Simulation summary

At the HSEsol level, Ta3Cr2 (I4/mmm) shows a volume of 15.0 A^3/atom.

At the SevenNet-0 (machine-learned potential) level, ScAgS2 (P3m1) shows a volume of 21.1 A^3/atom.

At the r²SCAN level, LiCd2GaO4 (I-42m) shows a volume of 13.5 A^3/atom.

At the PBEsol level, K₄SnGeSe₂Te₂ (Pm, monoclinic) shows a volume of 36.6 A^3/atom.

According to OFR2, Mo₂W₅ (R3̄m, rhombohedral) has a volume of 15.7 A^3/atom.

At the SevenNet-l3i5 (machine-learned potential) level, Ca₆SiGeO₂ (Imm2, orthorhombic) (P = 2 GPa) shows a volume of 20.7 A^3/atom.

According to SOGGA, Nb₄AsP₃ (Cm, monoclinic) has a volume of 15.8 A^3/atom.

According to PBEsol+D3(BJ), MgTe (F4̄3m, cubic) has a volume of 32.4 A^3/atom. As measured, MgTe (P63mc) has a volume of 32.42 Å³/atom (diffraction).

At the rVV10 level, AsSb3Se4Te2 (R3m) shows a volume of 28.9 A^3/atom.

According to HSE06, Ge₅SiC₂ (R3m, rhombohedral) has a volume of 16.7 A^3/atom.

At the r2SCAN+SOC level, CaZrIr₂ (P4/mmm, tetragonal) (ε_biax = -4.5% in the (001) plane) shows a volume of 17.9 A^3/atom.

At the HSE06 level, Sr2CaAl (P4mm) shows a volume of 40.2 A^3/atom.

At the r2SCAN-L level, B1 InSe shows a volume of 25.6 A^3/atom.

At the HSE12s level, Heusler Co₂MnGa (Fm3̄m, cubic) (remark: doubtful) shows a volume of 14.3 A^3/atom.

According to r2SCAN50+SOC, AgHTe (P21/m) (remark: doubtful: it relaxed to a cell whose proportions differ from the given one's by over 8%) has a volume of 23.6 A^3/atom.

According to MACE-MPA-0 (machine-learned potential), TaW₂Ti (Imm2, orthorhombic) has a volume of 16.6 A^3/atom.

At the r²SCAN level, scheelite LaNbO₄ (uniaxial [001] strain of +1.5%) shows a volume of 14.3 A^3/atom. In experiments on unstrained LaNbO4 (C2/c), the volume is 13.95 Å³/atom (diffraction).

According to r²SCAN, Cu₃Sc₃SeS₅ (P31m, trigonal) has a volume of 21.4 A^3/atom.

According to WC, Cs₂Rb₂AuI₂Br (Cmmm, orthorhombic) has a volume of 46.0 A^3/atom.

According to PBEsol, CaGeIn₄Se₈ (R3m, rhombohedral) has a volume of 27.2 A^3/atom.

According to MACE-MPA-0+D3(BJ) (machine-learned potential), Hg₆BeS₂Se₅ (R3m, rhombohedral) has a volume of 26.6 A^3/atom.

At the PET-OMat-S (machine-learned potential) level, Nb3Pd2 (I4/mmm) (-1.5% biaxial strain in the (001) plane) shows a volume of 16.6 A^3/atom.

At the PET-OMAD-S (machine-learned potential) level, GaBP₂ (Pmc2₁, orthorhombic) shows a volume of 15.4 A^3/atom.

At the r²SCAN level, delta′-NbN (P6₃/mmc, hexagonal) (uniaxial [11̄00] strain of -0.75%) shows a volume of 10.6 A^3/atom. In the lab, unstrained NbN (P63/mmc) shows a volume of 10.55 Å³/atom (diffraction).

According to rVV10, Na₂HOCl (P4mm, tetragonal) has a volume of 15.4 A^3/atom.

At the PBEsol level, YZn₂Ga₂ (I4/mmm, tetragonal) (P = 4.5 GPa) shows a volume of 16.8 A^3/atom.

At the OFR2 level, PdAuSn₄ (P4/mmm, tetragonal) shows a volume of 23.5 A^3/atom.

According to HSE06, Li₂ThGeS₄ (P2/m, monoclinic) has a volume of 20.8 A^3/atom.

According to rSCAN, LaNbAl₄ (F4̄3m, cubic) has a volume of 19.2 A^3/atom.

According to N12, Cs₂Pd₂CoS₄ (Fmmm, orthorhombic) has a volume of 25.9 A^3/atom.

At the PBEsol level, MgHg₃RhNi (C2/m, monoclinic) shows a volume of 19.6 A^3/atom.

At the rev-vdW-DF2 level, SnHfSiGeO₇ (P1, triclinic) (uniaxial [001] strain of -1.2%) shows a volume of 13.3 A^3/atom.